compound; symmetry; case; measured; functional; remark; result
L12 TiPd3; -; -1.2% uniaxial deformation along [111]; unstrained TiPd3 (Pm-3m): volume = 13.94 Å³/atom (diffraction); EAM (force field); -; average volume per atom 15.7 Å³ per atom
Cs3KPd2H4; Amm2; -; -; r2SCAN; -; electron band mass 0.42 m_0
Ba2In7Sn; P-4m2; -1% uniaxial strain along [110]; -; r2SCAN; -; "a-axis length 5.060 Å; c lattice constant 11.91 Å; theoretical density 6.518 g/cm³; mean NN distance 3.087 Å; minimum distance from Sn to its nearest neighbors 2.976 Å; longest Sn–neighbour distance in the first coordination sphere 2.976 Å"
intermetallic Ti2Nb3Ru5; P4/mmm; -; -; AM05; doubtful: it includes the strain energy of another functional's geometry; ΔEf -0.41 eV per atom
Co2Pt2Ni3Al7; P4/mmm; -; -; HSE06; -; theoretical energy band gap 0.00 eV
barium calcium molybdenum oxide (BaCaMo2O8); I-4; -; -; SCAN; doubtful: it includes the strain energy of another functional's geometry; ΔEf -2.79 eV per atom
Ga6P2AsSb3; P3m1; +1% (0001) biaxial strain; -; PBEsol; -; "strain energy per atom 2.142 meV per atom; avg. in-plane stress (+ = tension) 1.339 GPa"
Au2ZnIn3; Pn-3m; -; -; HSE06; -; theoretical energy band gap 0.00 eV
NbPt3S3Se5; P3m1; +0.75% uniaxial deformation along [0001]; -; rVV10; -; average volume per atom 21.5 Å³ per atom
intermetallic TiAl2; Pmmn; +1.5% (001) biaxial strain; -; PBEsol; -; theoretical energy band gap 0.00 eV
intermetallic Fe2Co5Ni; I4/mmm; -3% uniaxial deformation along [001]; -; PBEsol+SOC; -; "electronic density of states near the Fermi level (within about 0.2 eV) 1.059 states/eV per atom; maximum local spin moment 2.520 μ_B; maximum on-site orbital magnetic moment (absolute value) 0.070 μ_B"
intermetallic IrCoZn2; P4/mmm; -; -; r2SCAN+SOC; -; magnetization M 0.35 Bohr magnetons per atom